DFT results

| formula | space group | system | experiment | functional | remark | result |
|---|---|---|---|---|---|---|
| xenon (Xe) | P6$_{3}$/mmc, No. 194 | at a pressure of 1.5 GPa | - | SevenNet-l3i5+D3(BJ) (machine-learned potential) | - | lowest optical phonon at the zone centre (negative if imaginary) 25.86 cm⁻¹ |
| Ba$_{3}$SrTa$_{2}$Se$_{9}$ | P$\bar{3}$m1, No. 164 | - | - | MACE-MPA-0 (machine-learned potential) | - | bulk modulus 33 GPa |
| Ca$_{2}$Ag$_{2}$Al | Immm, No. 71 | - | - | HSE06 | - | density of states within about 0.2 eV of the Fermi level 0.376 states/eV per atom; shear modulus (Hill average) 23.30 GPa; Young's modulus (Hill average) 59.97 GPa; Poisson's ratio (Hill average) 0.287; longitudinal speed of sound in a polycrystal 4.231 km/s; transverse speed of sound in a polycrystal 2.312 km/s |
| BaSeBr | Immm, No. 71 | uniaxial ε_[010] = -4.5%, ε$_{⊥}$ = 0 | - | PBEsol | without LO-TO splitting | highest zone-center phonon 263 cm-1 |
| ordered Sr$_{0.5}$Ca$_{0.5}$I$_{2}$ | P2/m, No. 10 | under biaxial strain of -1% in the (100) plane | - | rev-vdW-DF2 | without LO-TO splitting | highest zone-center phonon 192 cm-1 |
| triiron tetraselenide (Fe$_{3}$Se$_{4}$) | Fd$\bar{3}$m, No. 227 | at a pressure of 5 GPa | Fe3Se4 (C2/m) at ambient pressure: volume 17.70 Å³/atom (diffraction) | SOGGA11 | doubtful | volume 16.8 Å³/atom |
| ZnVO$_{3}$ | Cmcm, No. 63 | - | - | PET-OMat-S (machine-learned potential) | - | volume 14.6 Å³/atom |
| Hf$_{4}$IrAu | P4/mmm, No. 123 | +1% uniaxial deformation along [001] | - | HSE06 | without LO-TO splitting | highest zone-center phonon 185 cm-1 |